Compound & Symmetry & System & Method & Remark & Net magnetic moment [μB per atom] & observed \\
\hline
MnFeNi$_{2}$ & I4/mmm & - & WC & - & 1.8 & - \\
Fe2Co4MnNi & P4/mmm & 1 + 1 superlattice & r2SCAN & - & 2.1 & - \\
YMnCo & Imma & - & PBE & - & 0.9 & - \\
Co$_{2}$PdPtNi$_{2}$ & P3m1 & SL with (m, n) = (2, 2) & PBEsol & - & 0.9 & - \\
fcc Ni & - & - & LDA & - & 0.6 & saturation moment per atom = 0.6043 μB \\
CoFe & P-6m2 & - & RPBE & doubtful & 1.2 & CoFe (phase not stated): saturation moment per atom = 2.4 μB (293 K) \\
MnPtTe$_{2}$ & Pmma & - & HSE06 & - & 1.0 & - \\
Ba2CoAgAs2 & Pmm2 & - & PBEsol & - & 0.2 & - \\
Fe$_{2}$CoNiB$_{4}$ & Pm & SL with (m, n) = (1, 1) & r2SCAN & doubtful & 0.3 & - \\
MnCoPdNi & Pmmm & - & PBE & - & 1.4 & - \\
L12 Fe3Pt & Pm-3m & - & rSCAN & - & 2.3 & saturation moment per atom = 2.15 μB \\
antiperovskite ZnCCo$_{3}$ & - & - & PBEsol & - & 0.2 & - \\
MnAlSi & P4/nmm & - & rSCAN & - & 0.6 & - \\
FeRuCo$_{2}$Ni$_{2}$ & Pm & SL with (m, n) = (1, 1) & PBEsol & - & 1.1 & - \\
PrTaTe & P4/nmm & - & PBE & - & 0.8 & - \\
double perovskite Ba2MnWO6 & Fm-3m & - & PBE & - & 0.5 & - \\
FeNiSeTe & P3m1 & SL with (m, n) = (3, 3) & RPBE & - & 0.6 & - \\
GdScO$_{3}$ & P3m1 & SL with (m, n) = (1, 1) & B3LYP+D3(BJ)-ATM & - & 1.4 & - \\
Co$_{3}$SiGe & P3m1 & SL with (m, n) = (2, 2) & PBEsol & - & 0.3 & - \\
Ir$_{2}$Cu$_{3}$Ni$_{3}$ & P2/c & SL with (m, n) = (2, 2) & PBE & - & 0.2 & - \\
MnCdSn$_{2}$N$_{2}$P$_{2}$ & P3m1 & SL with (m, n) = (1, 1) & PBE & - & 0.2 & - \\
Ti$_{4}$CoNiCu$_{2}$ & P2$_{1}$/m & SL with (m, n) = (2, 2) & PBE & - & 0.1 & - \\
SnPbZrRuO$_{6}$ & R3m & SL with (m, n) = (2, 2) & PBE & - & 0.2 & - \\
CdNiS$_{2}$ & P3m1 & - & LDA & doubtful: it relaxed to a cell whose proportions differ from the given one's by over 8% & 0.0 & - \\